{"formula": "Nb-Ta-Al compound NbTaAl", "sg": "Imma", "case": "on the lattice of NbWAl", "xc": "PET-OMat-S (machine-learned potential)", "remark": "without LO-TO splitting", "highest phonon wavenumber at q = 0 (without LO–TO splitting) [cm⁻¹]": 514}
{"formula": "ZnCdGa₄O₈ (zinc cadmium gallium oxide)", "sg": "F-43m", "xc": "TPSS", "remark": "doubtful", "directional harmonic mean hole mass ⟨1/mh*⟩⁻¹ [m_0]": 2.008}
{"formula": "stannite-type CuMn2InSe4", "sg": "I-42m", "case": "-2.25% biaxial strain in the (001) plane", "xc": "AM05", "total magnetic moment per atom [μB per atom]": 0.0}
{"formula": "Ca-Ag-Al compound Ca₂Ag₂Al", "sg": "Immm", "xc": "r2SCAN meta-GGA", "softest optical mode frequency at q = 0 (negative if unstable) [cm⁻¹]": 86.80}
{"formula": "NaLi₃B₂F₁₀", "sg": "C2/m", "xc": "r2SCAN+D3(BJ)", "mean electronic dielectric constant ε∞": 1.806, "orientationally averaged refractive index in the long-wavelength limit": 1.344}
{"formula": "SrCuGa", "sg": "P4/nmm", "xc": "DFT (PBEsol)", "E_f [eV atom⁻¹]": -0.3}
{"formula": "FrInSe2", "sg": "R-3m", "xc": "MS0", "directional harmonic mean hole mass ⟨1/mh*⟩⁻¹ [m_0]": 0.625}
{"formula": "InPS3", "sg": "Immm", "xc": "DFT (PBEsol)", "computed band-gap energy [eV]": 1.1}
{"formula": "AlB2-type hafnium diboride", "xc": "rVV10", "volume [Å³/atom]": 10, "experimental value": "volume 9.90 Å³/atom (diffraction)"}
{"formula": "Ta₄VC₂N₃", "sg": "P3m1", "xc": "vdW-DF", "D(E) averaged from about 0.2 eV below to about 0.2 eV above EF [states/eV per atom]": 0.516}
{"formula": "Na₂ThBr₅Cl", "sg": "Cm", "xc": "r2SCAN+D3(BJ)-ATM", "remark": "doubtful", "directional harmonic mean hole mass ⟨1/mh*⟩⁻¹ [m_0]": 1.663}
{"formula": "HfMoS₃Te", "sg": "P3m1", "case": "at 4 GPa", "xc": "rVV10", "remark": "without LO-TO splitting", "highest phonon wavenumber at q = 0 (without LO–TO splitting) [cm⁻¹]": 422}
{"formula": "Ta-Al-W compound Ta₄AlW₅", "sg": "P4/mmm", "xc": "PET-OMAD-S (machine-learned potential)", "softest optical mode frequency at q = 0 (negative if unstable) [cm⁻¹]": 44.16}
{"formula": "La-Fe-Co compound LaFeCo₂", "sg": "R-3m", "xc": "vdW-DF-cx", "total magnetic moment per atom [μB per atom]": 0.8}
{"formula": "chalcopyrite magnesium germanium diphosphide", "xc": "DFT-LDA", "volume [Å³/atom]": 21}
{"formula": "CuZnHgBTe₄", "sg": "I-4", "xc": "HSE06 hybrid DFT", "volume [Å³/atom]": 26}
{"formula": "LiCrSe₂ (lithium chromium selenide)", "sg": "R3m", "xc": "r2SCAN+rVV10", "volume [Å³/atom]": 20}
{"formula": "Mg₂CdZnSe₄ (magnesium cadmium zinc selenide)", "sg": "Cm", "xc": "BLYP+D3", "E_f [eV atom⁻¹]": -1.1}
{"formula": "Ca₂SiGeO₆", "sg": "Fm-3m", "xc": "MACE-MPA-0 (machine-learned potential)", "vL (polycrystal) [km/s]": 8.901, "shear sound speed (polycrystalline) [km/s]": 5.489, "Debye temperature from elastic constants [K]": 835.5}
{"formula": "K₂MgH₃F", "sg": "Immm", "case": "+2% biaxial strain in the (001) plane, other dimensions held", "xc": "DFT (PBEsol)", "static εr": 8}
{"formula": "AgAlSnS₄ (silver aluminum tin sulfide)", "sg": "I-4", "xc": "r2SCAN meta-GGA", "effective mass of electrons [m_0]": 0.29}
{"formula": "TaPbP (tantalum lead phosphide)", "sg": "P4/nmm", "xc": "SG4", "E_f [eV atom⁻¹]": 0.3}
{"formula": "Na-Li-Be-Bi compound NaLiBe₂Bi₂", "sg": "P-3m1", "xc": "DFT (PBEsol)", "E_f [eV atom⁻¹]": -0.1}
{"formula": "zircon-type yttrium vanadate", "case": "-3% biaxial strain in the (001) plane", "xc": "TM", "volume [Å³/atom]": 13, "experimental value": "unstrained YVO4 (I41/amd): volume 13.28 Å³/atom (diffraction)"}